DFT results

| formula | space group | case | lab value | theory | remark | result |
|---|---|---|---|---|---|---|
| orthorhombic Ru₂Si | Pnma, No. 62 | Fe_Si, 1 in 8 | - | HSE06 | - | density of states within about 0.4 eV of the Fermi energy 0.462 states/eV per atom |
| cubic TiZrBa₂O₆ | Fm3̄m, No. 225 | In_Ti, 1 in 4 | undoped TiZrBa2O6 (alloy, Pm-3m): band gap 3.3 eV (diffuse reflectance) | DD-r2SCANH | doubtful | computed largest energy gap near the Fermi level 3.716 eV; total spin magnetic moment of the cell 1 μB |
| monoclinic Ba₄GeBr₄ | C2/m, No. 12 | - | - | r²SCAN | - | V/N 44 Å^3/atom |
| orthorhombic NiPt₅GeSi₂ | Amm2, No. 38 | - | - | HSE06 | - | density of states within about 0.2 eV of the Fermi energy 0.156 states/eV per atom |
| orthorhombic In₂Cu₃Pd₃ | Pmmm, No. 47 | Ag_Pd (site 2 of 3), 1 in 12 | - | GAM | - | density of states within about 0.4 eV of the Fermi energy 0.339 states/eV per atom |
| pentlandite-type Co₈FeS₈ | - | V_Co (q = 0), 34-atom cell | - | HSE06 | - | density of states within about 0.4 eV of the Fermi energy 0.322 states/eV per atom |
| Ta5W2 | R-3m | (0001) surface, 19.5 Å film | - | HSE06 | doubtful: it includes the strain energy of another functional's geometry | surface energy per unit area 3.6 J m-2 |
| orthorhombic RhIr₄Y₂B₄ | Fmmm, No. 69 | Ni_Ir (site 1 of 2), 1 in 12 | - | PBEsol | - | energy of substitution 0.8 eV |